First-principles data

formula; space group; system; functional; result; experiment
Ag2HgZnBr4; I-42m, tetragonal; -; HSE06; "computed direct gap Eg^dir 2.92 eV; computed energy gap including spin-orbit interaction 1.75 eV"; -
LiBiPo2; R-3m, rhombohedral; (10-14) slab; r²SCAN+rVV10; surface energy per unit area 0.35 J/m2; -
Ti24CrAl7; P-6m2, hexagonal; -; r²SCAN; K0 115 GPa; -
Ge3C3Sb2; P3, trigonal; -; r²SCAN+rVV10; computed band gap 0.00 eV; -
orthorhombic Bi5O7I; -; -; DD-r²SCANH with spin-orbit coupling; computed band gap 3.63 eV; band gap = 2.59 eV (orthorhombic, powder, UV-Vis diffuse reflectance)
SnIrO4; Cmmm, orthorhombic; -; r²SCAN+rVV10; magnetic moment per atom 0.00 μB per atom; -
Y2Rh3AuHg2; P-4m2, tetragonal; -; r²SCAN+rVV10; "rigidity modulus 46 GPa; Young's modulus E 124 GPa"; -
CsCl-type FeRh; -; -; r²SCAN; "mass density 9.84 g/cm^3; energy relative to competing phases -33 meV/atom; cohesive energy (E_coh) 5.29 eV/atom; density of states at the Fermi energy 0.86 per eV per atom"; -
Be3P2; P63mc; -; r²SCAN; average volume per atom 13.2 Å³/atom; -
Co3(BO3)2 kotoite; -; -; r²SCAN+U; first-stage gravimetric O2 release capacity 9.1 %; -
Y8CoPd7Sb8; F-43m; -; r²SCAN+rVV10; "mass density 7.46 g/cm^3; energy relative to competing phases 42 meV/atom; cohesive energy (E_coh) 5.04 eV/atom; density of states at the Fermi energy 0.21 per eV per atom"; -
SrBi2NiSe5; P2_1/c, monoclinic; -; r²SCAN; "largest site-resolved magnetic moment 1.40 μB; magnetization 0.00 T; energy by which FM order is favored over the best competing order -14 meV per magnetic atom"; -
BaNiInO4; R-3, rhombohedral; -; r²SCAN+U; computed band gap 0.59 eV; -
TiTaCr; P4/nmm; -; r²SCAN; "mass density 9.75 g/cm^3; energy relative to competing phases 136 meV/atom; cohesive energy (E_coh) 5.24 eV/atom; density of states at the Fermi energy 0.89 per eV per atom"; -
Ru7B3; P6_3mc, hexagonal; -; r²SCAN; "logarithmic average phonon frequency ω_log in r2SCAN 19.4 meV; λL (clean limit, r2SCAN) 101 nm; ξ_clean (r²SCAN) 10 nm; r2SCAN superconducting gap anisotropy on the Fermi surface 13 %; r2SCAN-calculated λ × mean-squared phonon energy 595 meV²"; -
ThFe2SnC; Cmcm, orthorhombic; double counting: fixed, bands: r2scan, kelvin: 600; r²SCAN+DMFT at 600 K with a fixed double counting; relative DMFT spectral weight of the magnetic ions at the poorer gap edge (taken as 0 for no gap or a gap set by a wide band) 0.00 %; -